[vdW-DF-cx] Br4Li2Zn in P-42m: cell volume per atom = 27.4 Å^3/atom [lab value: Br4Li2Zn (Pnma): volume = 24.79 Å³/atom (diffraction)]